First-principles data

When AlB$_3$N$_4$ (Imm2, #44) is calculated with GFN1-xTB (tight binding) (remark: doubtful: it relaxed to a cell whose proportions differ from the given one's by over 8%; without LO-TO splitting), the highest zone-center phonon is 1441 cm⁻¹.
We ran MACE-MPA-0 (machine-learned potential) on SrCoOTe (Cmcm, #63) (remark: doubtful: it relaxed to a cell whose proportions differ from the given one's by over 8%; without LO-TO splitting) and found that its highest zone-center phonon is 402 cm⁻¹.
We ran MEAM (force field) on rock-salt TiN (at 6 GPa) (remark: without LO-TO splitting) and found that its highest zone-center phonon is 485 cm⁻¹.
We ran LDA on the Co-Al compound CoAl$_5$ (R$\bar{3}$c, #167) (remark: without LO-TO splitting) and found that its highest zone-center phonon is 424 cm⁻¹.
When Ca5ZnO6 (P-3m1) is calculated with LDA (remark: without LO-TO splitting), the highest zone-center phonon is 571 cm⁻¹.
We ran EAM (force field) on the Co-Cu-Al compound CoCuAl (Pmmm, #47) (remark: without LO-TO splitting) and found that its highest zone-center phonon is 351 cm⁻¹.
We ran PET-MAD-S 1.6+D3(BJ) (machine-learned potential) on CdI2-type HfSe$_2$ (remark: without LO-TO splitting) and found that its highest zone-center phonon is 231 cm⁻¹.
We ran MACE-MPA-0 (machine-learned potential) on a sheet of CoCl2 (+2% uniaxial strain in its plane, at right angles to a shortest lattice vector) (remark: without LO-TO splitting) and found that its highest zone-center phonon is 216 cm⁻¹.
We ran SevenNet-0 (machine-learned potential) on In3Au2AlSb6 (C222) (remark: without LO-TO splitting) and found that its highest zone-center phonon is 274 cm⁻¹.
When CuCrO2 (R-3m) is calculated with SevenNet-l3i5 (machine-learned potential) (remark: not the ground state; without LO-TO splitting), the highest zone-center phonon is 584 cm⁻¹. When CuCrO2 (R-3m) is measured, the highest zone-centre phonon is 703 cm⁻¹ (3-layer polytype, powder, Raman).
We ran EAM (force field) on the Pd-Pt-Ni compound PdPtNi$_2$ (P4mm, #99) (remark: without LO-TO splitting) and found that its highest zone-center phonon is 271 cm⁻¹.
We ran LDA on Ga$_2$AlAs$_2$Sb (P3m1, #156) (remark: without LO-TO splitting) and found that its highest zone-center phonon is 338 cm⁻¹.
We ran MACE-MPA-0 (machine-learned potential) on the Fe-Pt-Pd compound Fe$_{12}$Pt$_3$Pd (I4/mmm, #139) (remark: without LO-TO splitting) and found that its highest zone-center phonon is 222 cm⁻¹.
When niobium tin sulfide (NbSnS$_4$) (P$\bar{6}$m2, #187) is calculated with LDA (remark: without LO-TO splitting), the highest zone-center phonon is 368 cm⁻¹.
When GaBP$_2$ (R3m, #160) is calculated with PBE (remark: without LO-TO splitting), the highest zone-center phonon is 741 cm⁻¹.
When InGa3N4 (P-4m2) (+2.4% biaxial strain in the (001) plane) is calculated with GFN1-xTB (tight binding) (remark: without LO-TO splitting), the highest zone-center phonon is 474 cm⁻¹.
When alpha-LiAlO$_2$ (-0.5% uniaxial strain along [0001]) is calculated with PBEsol (remark: without LO-TO splitting), the highest zone-center phonon is 715 cm⁻¹.
When Ti7Ag3Al4 (P4mm) is calculated with EAM (force field) (remark: without LO-TO splitting), the highest zone-center phonon is 282 cm⁻¹.
We ran PET-OMat-S (machine-learned potential) on the Nb-Ru-Al compound Nb$_3$Ru$_2$Al$_3$ (Pmm2, #25) (remark: without LO-TO splitting) and found that its highest zone-center phonon is 336 cm⁻¹.
We ran PET-OMat-S (machine-learned potential) on ordered Zr$_{0.25}$Ti$_{0.75}$Si (Pm, #6) (remark: without LO-TO splitting) and found that its highest zone-center phonon is 428 cm⁻¹.
When alpha′-Ag3In (Pm-3m) (+2% uniaxial strain along [001]) is calculated with PBE (remark: doubtful: the k-mesh, or the interpolation on it, may be too coarse; without LO-TO splitting), the highest zone-center phonon is 142 cm⁻¹.
We ran PBEsol on KBr (Pm-3m) (at 2 GPa) (remark: without LO-TO splitting) and found that its highest zone-center phonon is 115 cm⁻¹. Experimentally, KBr (Fm-3m) has a highest zone-centre phonon of 115 cm⁻¹ (film, far-infrared transmission).
When potassium scandium zirconium oxide (KScZr$_2$O$_6$) (P4/mmm, #123) is calculated with MACE-MPA-0 (machine-learned potential) (remark: without LO-TO splitting), the highest zone-center phonon is 827 cm⁻¹.
We ran PET-OMAD-S (machine-learned potential) on ScBN2 (P4/mmm) (remark: without LO-TO splitting) and found that its highest zone-center phonon is 745 cm⁻¹.